DFT results

## In3ZnAg4La2 (space group Amm2, #38), applied [100]–[010] shear of +4.5%
DFT (r2SCAN) results
energy relative to the unstrained cell: 4.681 meV/atom
shear stress: 1.340 GPa

## Pb4SSeTe2 (space group R3m), at 3 GPa
SevenNet-l3i5 (machine-learned potential) results
volume: 30 Å³ per atom

## ZnCaGe (space group P4/nmm, #129)
DFT (PBEsol) results
phonon-limited resistivity at 300 K: 52 μΩ cm

## ScGd3N (space group Pm-3m, #221)
TM results
density of states within about 0.2 eV of the Fermi level: 1.069 states/eV per atom
spin polarisation near the Fermi level: -14.77 %
largest spin moment on one atom: 6.941 μB

## AuPS2 (space group Cm, #8)
PET-OMAD-S+D3(BJ) (machine-learned potential) results
shear modulus (Hill average): 25.77 GPa
Young's modulus (Hill average): 65.99 GPa
Poisson's ratio (Hill average): 0.280

## CsBrI2 (space group R-3m, #166)
OFR2 results
volume: 43 Å³ per atom

## Ga2SSeTe (space group Cm)
mTASK results
hole mass (harmonic mean over directions): 0.673 m_e

## Ga4HgP4Se (space group R3m, #160)
PET-MAD-S 1.6 (machine-learned potential) results
remark: without LO-TO splitting
highest zone-center phonon: 374 cm⁻¹

## Hf5C2Ge2Sn (space group R3m, #160)
r2SCAN+SOC results
density of states within about 0.2 eV of the Fermi level: 0.451 states/eV per atom

## GaAg2BSe2S2 (space group C2, #5)
DFT-LDA results
volume: 19 Å³ per atom

## AgPtEuGe2 (space group I-4m2, #119)
PBEsol+U results
remark: not the ground state
magnetic moment: 1.4 μB per atom

## Ti5Pt3 (space group Cmmm)
hybrid DFT (HSE06) results
formation energy: -0.8 eV per atom

## AgNiP (space group P4/nmm)
DFT (PBEsol) results
density of states within about 0.2 eV of the Fermi level: 0.690 states/eV per atom
Drude plasma energy (mean over directions): 5.535 eV
Drude plasma energy (in the basal plane): 5.871 eV
Drude plasma energy (along c): 4.793 eV
resistivity times mean free path, ρλ (mean over directions): 8.092 10⁻¹⁶ Ω m²
resistivity times mean free path, ρλ (in the basal plane): 7.296 10⁻¹⁶ Ω m²

## TiZrAs (space group I4/mmm, #139), at 5 GPa
AM05 results
density of states within about 0.2 eV of the Fermi level: 0.527 states/eV per atom

## ordered Rb0.75Na0.25I (space group Cmmm, #65)
TASK results
hole mass (harmonic mean over directions): 1.476 m_e

## L12 InAg3, +1% [111] uniaxial strain
PET-OMAD-S (machine-learned potential) results
volume: 18 Å³ per atom
experiment: unstrained InAg3 (Pm-3m): volume 17.79 Å³/atom (diffraction)

## HfV2O4 (space group Imma)
DFT (r2SCAN) results
electron effective mass: 1.03 electron masses

## ordered ZnS0.75Te0.25 (space group Pmm2, #25)
BEEF-vdW results
remark: doubtful: it relaxed to a cell whose proportions differ from the given one's by over 8%
formation energy: -0.5 eV per atom

## Cs2GeCl4Br2 (space group I4/mmm, #139)
hybrid DFT (HSE06) results
calculated smallest direct gap: 2.988 eV

## IrHf2Mg (space group Fm-3m, #225)
DFT (r2SCAN) results
formation energy: -0.4 eV per atom

## CdGeP2 chalcopyrite, -1% [001] uniaxial strain
hybrid DFT (HSE06) results
lattice constant a: 5.782 Å
lattice constant c: 10.73 Å
density: 4.573 g/cm³
mean distance to the nearest neighbour: 2.392 Å
shortest distance from Cd to its first shell of neighbours: 2.567 Å
longest distance from Cd to its first shell of neighbours: 2.567 Å
experiment: unstrained CdGeP2 (chalcopyrite, I-42d): a = 5.741, c = 10.775 Å (298 K), density 4.48 g/cm³

## blue gold (In2Au)
DFT (PBEsol) results
volume: 23 Å³ per atom
experiment: volume 22.91 Å³/atom (diffraction)

## L12-ordered PtFe3
MACE-MPA-0 (machine-learned potential) results
volume: 13 Å³ per atom
experiment: volume 14.49 Å³/atom (diffraction)

## La3SbBi2 (space group P-3m1, #164)
DFT (r2SCAN) results
volume: 36 Å³ per atom